crystal & space group & system & method & result & expt. \\
\hline
Rb6AlSb3 & P21/m & - & HSE06 & calculated band gap 0.93 eV & - \\
La2Cu4AuGe3 & P-4m2 & - & r²SCAN & electrons per atom (filled shells, Au 5d) 9.7; band centre from the Fermi level (filled shells, Au 5d) -5.09 eV; electrons per atom (filled shells, Ge 4s) 1.5; band centre from the Fermi level (filled shells, Ge 4s) -8.73 eV; electrons per atom (filled shells, Ge 4p) 3.2; band centre from the Fermi level (filled shells, Ge 4p) -2.84 eV & - \\
monoclinic MgSr & C2/m & - & r²SCAN & mean Bader charge (Sr) 1.08 e; mean Bader charge (Mg) -1.08 e & - \\
monoclinic CoY$_{2}$Si$_{2}$ & C2/m & - & r²SCAN & field gradient Vzz (Co) -5.16 ×10²¹ V/m²; field gradient's asymmetry (Co) 0.81; quadrupole coupling size (Co) 52.4 MHz; highest NQR line (Co) 10.4 MHz & - \\
V2Pd6Au & C2/m & - & r²SCAN & resistivity times mean free path along worst axis 34.2 ×10⁻¹⁶ Ω m² & - \\
monoclinic Au$_{2}$AgPtBa$_{8}$ & P2/m & - & r²SCAN & resistivity times mean free path along worst axis 55.4 ×10⁻¹⁶ Ω m² & - \\
monoclinic CuAsTe & C2/m & - & r²SCAN & states at the Fermi level 0.34 per eV per atom & - \\
monoclinic AgLa$_{3}$O$_{6}$ & P2/m & - & r²SCAN & shear modulus 43.0 GPa; Young's modulus 115 GPa; Poisson ratio 0.34; density 6.65 g/cm³; hydrostatic bulk modulus 113 GPa; universal anisotropy index 3.0 & - \\
LiBaTmTe3 & Cmcm & - & r2SCAN+rVV10 & electron mass (along a) 0.26 m_e; electron mass (along b) 0.54 m_e; electron mass (along c) 0.74 m_e & - \\
orthorhombic Nb$_{2}$TaCaO$_{8}$ & Cmmm & - & HSE06 & calculated least direct gap 0.68 eV & - \\
rhombohedral ThLaN$_{2}$ & R$\bar{3}$m & - & r²SCAN & nearest neighbours (Th–N) 2.53 Å; nearest neighbours (La–N) 2.71 Å & - \\
orthorhombic CrCaTlF$_{6}$ & Imma & - & r2SCAN+U & sizes of spin moments (with spin-orbit coupling, Cr) 2.39 μB; net spin moment (with spin-orbit coupling) 3.00 μB per formula unit & - \\
monoclinic CeKBr$_{5}$ & C2/c & - & r2SCAN+SOC & r2SCAN gap with the coupling 1.08 eV & - \\
orthorhombic SnPtSm & Pnma & - & r²SCAN & elastic constant (C11) 168 GPa; elastic constant (C12) 63.3 GPa; elastic constant (C13) 71.8 GPa; elastic constant (C22) 183 GPa; elastic constant (C23) 117 GPa; elastic constant (C33) 180 GPa & - \\
monoclinic MoPbP$_{2}$O$_{8}$ & C2/c & - & HSE06 & sizes of the largest moments within atomic spheres (Mo) 1.01 μB; sizes of the largest moments within atomic spheres (O) 0.25 μB & - \\
tetragonal VGdO$_{4}$ & P4/nbm & - & r²SCAN & gap slope with pressure -1.0 meV/GPa; calculated gap slope with log volume 0.15 eV; calculated least direct gap slope with log volume 0.08 eV; log moment slope with log volume 0.02; hydrostatic bulk modulus 147 GPa & VGdO4 (I41/amd): bulk modulus 114.6 GPa (powder, ultrasonic measurements) \\
orthorhombic Au$_{2}$Ru$_{2}$La$_{5}$ & Cmce & 99Ru Mössbauer spectrum & r²SCAN & isomer shift against Ru metal (Ru) 0.13 mm/s; quadrupole coupling (Ru) -0.32 mm/s; field gradient Vzz (Ru) -4.07 ×10²¹ V/m²; field gradient's asymmetry (Ru) 0.62 & - \\
orthorhombic CuIr$_{2}$Ti$_{3}$ & Cmmm & - & r²SCAN & volume 14.6 Å³ per atom & - \\
cubic GaMnV$_{6}$ & Pm$\bar{3}$ & - & r²SCAN & states at the Fermi level 0.55 per eV per atom & - \\
monoclinic Zn$_{2}$Au$_{6}$Ni & C2/m & - & r²SCAN & interband ε2 (0.5 eV) 114; interband ε2 (0.75 eV) 51; interband ε2 (1 eV) 34; interband ε2 (1.25 eV) 28; interband ε2 (1.5 eV) 24; interband ε2 (2 eV) 13 & - \\
Ag2Mo2O7 & P-1 & - & r2SCAN shifted to the HSE06 gap & onset of direct absorption at 1 per μm 2.83 eV; calculated onset above band gap 0.06 eV; onset of direct absorption at 10 per μm 3.06 eV; direct absorption at 589 nm 0.00 per μm; efficiency of an ideal solar cell 0.5 μm thick by direct absorption 6.4 % & - \\
rhombohedral GaRu$_{4}$Ti$_{3}$ & R$\bar{3}$m & - & r²SCAN & field gradient Vzz (Ga) -0.05 ×10²¹ V/m²; field gradient's asymmetry (Ga) 0.00; quadrupole coupling size (Ga) 0.197 MHz; highest NQR line (Ga) 0.099 MHz & - \\
monoclinic Ni$_{2}$CaO$_{4}$ & C2/m & - & r2SCAN+U shifted to the HSE06 gap & refractive index at long wavelengths 2.40; electronic permittivity 5.75; refractive index at 589 nm 2.76; birefringence at long wavelengths 0.104; birefringence at 589 nm 0.333; onset of direct absorption at 1 per μm 2.01 eV & - \\
orthorhombic Au$_{4}$Ca$_{2}$Ba & Immm & - & r²SCAN & plasma frequency 3.68 eV; rms Fermi velocity 6.05 ×10⁵ m/s; resistivity times mean free path 24.2 ×10⁻¹⁶ Ω m²; lowest plasma frequency 3.20 eV; highest plasma frequency 4.00 eV; resistivity times mean free path along best axis 20.8 ×10⁻¹⁶ Ω m² & - \\